{"formula": "SnSe2O6", "sg": "P21/c", "case": "+2.4% biaxial strain in the (100) plane", "xc": "PBEsol+D3", "calculated smallest direct gap [eV]": 3.556}
{"formula": "Ga2BP3", "sg": "Imm2", "xc": "LDA", "calculated smallest direct gap [eV]": 1.119}
{"formula": "CsKTe", "sg": "#216", "xc": "PBEsol", "calculated smallest direct gap [eV]": 2.271}
{"formula": "chalcopyrite CuBSe2", "sg": "#122", "case": "under uniaxial strain of -1.5% in the [001] direction", "xc": "HSE06", "calculated smallest direct gap [eV]": 2.311, "energy relative to the unstrained cell [meV/atom]": 1.009, "uniaxial stress, positive in tension [GPa]": -1.194}
{"formula": "rutile TiO2", "sg": "P42/mnm", "case": "+1.8% shear strain between [110] and [001]", "experiment": "unstrained TiO2 (rutile, P42/mnm): smallest direct gap = 3.2 eV", "xc": "HSE06", "calculated smallest direct gap [eV]": 3.394}
{"formula": "LiCdCl3", "sg": "Pm-3m", "xc": "HSE06", "calculated smallest direct gap [eV]": 4.312}
{"formula": "In2Ga2PAs3", "sg": "P3m1", "case": "at 6 GPa", "xc": "HSE12s", "calculated smallest direct gap [eV]": 0.944}
{"formula": "baddeleyite-type HfO2", "case": "+3% strain along [001], no Poisson relaxation", "experiment": "unstrained HfO2 (monoclinic, P21/c): smallest direct gap = 5.61 eV (powder, 300 K, diffuse reflectance)", "xc": "HSE12", "calculated smallest direct gap [eV]": 6.276}
{"formula": "ScSnIO6", "sg": "#149", "xc": "HISS", "calculated smallest direct gap [eV]": 3.386, "hole mass (harmonic mean over directions) [m_e]": 0.562, "shear modulus (Hill average) [GPa]": 27.36, "Young's modulus (Hill average) [GPa]": 75.20, "elastic constant C11 [GPa]": 187.2, "elastic constant C12 [GPa]": 140.5}
{"formula": "SiCN2", "sg": "#31", "case": "(001)-plane biaxial strain: +3%, cell clamped out of plane", "xc": "HSE06", "calculated smallest direct gap [eV]": 3.150}
{"formula": "MgAl2Se4", "sg": "I-4", "xc": "GW (G0W0 from r2SCAN)", "calculated smallest direct gap [eV]": 4.439}
{"formula": "w-AlN", "case": "(10-10) plane strained biaxially by -1.2%", "experiment": "unstrained AlN (P63mc): band gap = 6.0 eV (direct)", "xc": "HSE06", "calculated smallest direct gap [eV]": 5.726}
{"formula": "GeSn3S7Se", "sg": "P3m1", "case": "on the lattice of HfSn3S7Se", "xc": "HSE06", "calculated smallest direct gap [eV]": 1.271}
{"formula": "InAl5N6", "sg": "P3m1", "xc": "PBEsol", "calculated smallest direct gap [eV]": 1.458}
{"formula": "4H-SiC", "sg": "P63mc", "case": "at 2.5 GPa", "experiment": "SiC (3C, F-43m) at ambient pressure: smallest direct gap = 6.0 eV (298 K)", "xc": "HSE06", "calculated smallest direct gap [eV]": 4.451}
{"formula": "MoCl3", "sg": "R-3c", "xc": "r2SCANh", "calculated smallest direct gap [eV]": 2.609, "largest spin moment on one atom [μB]": 2.208}
{"formula": "InGaPAs", "sg": "#17", "xc": "HSE06", "calculated smallest direct gap [eV]": 1.183}
{"formula": "PbGeO4", "sg": "I-4m2", "case": "on the lattice of SnGeO4", "xc": "r2SCAN", "calculated smallest direct gap [eV]": 1.718}
{"formula": "Ge2N2O", "sg": "#44", "case": "(001)-plane biaxial strain: +1.6%, cell clamped out of plane", "xc": "SCAN0", "calculated smallest direct gap [eV]": 5.120}
{"formula": "Pb5ZnS5Te", "sg": "Cm", "xc": "PBEsol", "calculated smallest direct gap [eV]": 0.866}
{"formula": "Cd4S3Se", "sg": "#115", "xc": "DD-RSH-CAM", "calculated smallest direct gap [eV]": 2.400}
{"formula": "Ag3LiS2", "sg": "#166", "xc": "LC-ωPBE", "calculated smallest direct gap [eV]": 7.798}
{"formula": "LiZrRuP", "sg": "#216", "xc": "SCAN+rVV10", "calculated smallest direct gap [eV]": 2.086}
{"formula": "Ba2InO3F", "sg": "P4/nmm", "xc": "HSE06", "calculated smallest direct gap [eV]": 4.465}
{"formula": "LiNCO", "sg": "#63", "xc": "GW (G0W0 from HSE06)", "calculated smallest direct gap [eV]": 8.456}
{"formula": "MgZn2O3", "sg": "#139", "case": "(001) plane strained biaxially by -0.8%", "experiment": "MgZn2O3 (alloy, P63mc): band gap = 3.99 eV (film, optical transmission)", "xc": "HSE06", "calculated smallest direct gap [eV]": 4.481}
{"formula": "LiZrPtIn", "sg": "#216", "case": "(001)-plane biaxial strain: +2%, cell clamped out of plane", "xc": "DD-PBE0", "calculated smallest direct gap [eV]": 1.690}
{"formula": "AlB4N5", "sg": "#119", "case": "(001) plane strained biaxially by -1.5%", "xc": "HSE06", "calculated smallest direct gap [eV]": 5.318}
{"formula": "Hf3Zr2S6Se4", "sg": "#156", "case": "under 2 GPa", "xc": "r2SCAN+D3(BJ)", "calculated smallest direct gap [eV]": 0.965}
{"formula": "Sr3Ga3Ge2SbO14", "sg": "#150", "case": "(0001) plane strained biaxially by -1.5%", "xc": "r2SCAN", "calculated smallest direct gap [eV]": 4.087}
{"formula": "LaCuOS", "sg": "#129", "experiment": "band gap = 3.1 eV", "xc": "evGW@r2SCAN", "calculated smallest direct gap [eV]": 3.325}
{"formula": "zircon-type HfSiO4", "case": "under uniaxial strain of +0.5% in the [001] direction", "xc": "HSE06", "calculated smallest direct gap [eV]": 7.631, "energy relative to the unstrained cell [meV/atom]": 0.342, "uniaxial stress, positive in tension [GPa]": 2.024}